DFT results

[PET-OMAD-S (machine-learned potential)] TlReS4 (I4_1/amd, #141): volume per atom = 28 Å^3/atom
[PBEsol] HfVO4 (Pmmn, #59), under 8 GPa: volume per atom = 10 Å^3/atom
[LDA] KH3F4 (R-3c, #167) (remark: doubtful: it relaxed to a cell whose proportions differ from the given one's by over 8%): volume per atom = 10 Å^3/atom [experimental value: volume = 11.86 Å³/atom (diffraction)]
[PET-MAD-S 1.6 (machine-learned potential)] K2AgBr3 (P-3m1, #164): volume per atom = 31 Å^3/atom
[PBE] Mo4S7Se (R3m, #160): volume per atom = 19 Å^3/atom
[LDA] CaC2 (R-3m, #166): volume per atom = 16 Å^3/atom [experimental value: CaC2 (P-1): volume = 16.32 Å³/atom (diffraction)]
[PBE] LuGaPb (Imma, #74): volume per atom = 25 Å^3/atom
[rev-vdW-DF2] HfSSe (P3m1, #156): volume per atom = 23 Å^3/atom
[PET-MAD-S 1.6 (machine-learned potential)] Ga2ScIn3N6 (C2, #5): volume per atom = 11 Å^3/atom
[WC] KLiO (F-43m, #216): volume per atom = 16 Å^3/atom
[PBE] NiAs-type MoN: volume per atom = 10 Å^3/atom [experimental value: MoN (P63mc): volume = 10.01 Å³/atom (diffraction)]
[PBEsol] PbSn9 (C2), at 4 GPa: volume per atom = 26 Å^3/atom
[PBEsol] CsPdIn (F-43m, #216), under 1.5 GPa: volume per atom = 31 Å^3/atom
[PBEsol] GaAlN2 (P3m1, #156), +1% biaxial strain parallel to (10-10): volume per atom = 11 Å^3/atom
[LAK] SnSi2 (P3m1, #156): volume per atom = 26 Å^3/atom
[LDA] Nb2IrCo5 (Amm2, #38): volume per atom = 12 Å^3/atom
[PBE] LiPd2FeO4 (C2/m, #12), +2% biaxial strain parallel to (010): volume per atom = 11 Å^3/atom
[MS2] AlB2-type WB2 (P6/mmm): volume per atom = 9 Å^3/atom [experimental value: volume = 8.03 Å³/atom (diffraction)]
[MACE-MPA-0 (machine-learned potential)] In2GaAlO6 (Cm, #8), uniaxial strain ε = -2.4% along [100]: volume per atom = 12 Å^3/atom
[PBEsol] BiSbTe3 (R3m), at 4 GPa: volume per atom = 29 Å^3/atom
[r2SCAN] Al2PAs (R3m, #160), uniaxial strain ε = -1.5% along [0001]: volume per atom = 22 Å^3/atom
[PBE] ScCu2 (I4/mmm, #139), under 5 GPa: volume per atom = 15 Å^3/atom
[PET-OMat-S (machine-learned potential)] In2GaAlN4 (P3m1, #156), P3m1 site ordering, fraction of unlike pairs = 30%: volume per atom = 14 Å^3/atom
[optB88-vdW] TiPdSi2 (P21/m), at 6 GPa: volume per atom = 15 Å^3/atom
[r2SCAN] LaZnSbS (P4/nmm), -1.5% biaxial strain in the (100) plane: volume per atom = 25 Å^3/atom
[PET-OMat-S (machine-learned potential)] LiGdSe2 (R-3m, #166): volume per atom = 24 Å^3/atom
[PBE+U] Sr2IrCoO6 (P-1, #2): volume per atom = 13 Å^3/atom
[LDA] zinc-blende GaAs (F-43m): volume per atom = 22 Å^3/atom [experimental value: volume = 22.59 Å³/atom (diffraction)]
[SevenNet-0+D3(BJ) (machine-learned potential)] Li2ZrWO6 (R3, #146), -4.5% biaxial strain parallel to (0001): volume per atom = 10 Å^3/atom
[PBEsol] SrNb2O6 (P4/mmm): volume per atom = 14 Å^3/atom [experimental value: SrNb2O6 (P21/c): volume = 13.18 Å³/atom (diffraction)]
[PBEsol+D3(BJ)] Ba (I4/mmm, #139): volume per atom = 53 Å^3/atom [experimental value: Ba (Im-3m): volume = 62.50 Å³/atom (5 K, diffraction)]
[LDA] Au2ZnSiSe4 (I-4, #82): volume per atom = 23 Å^3/atom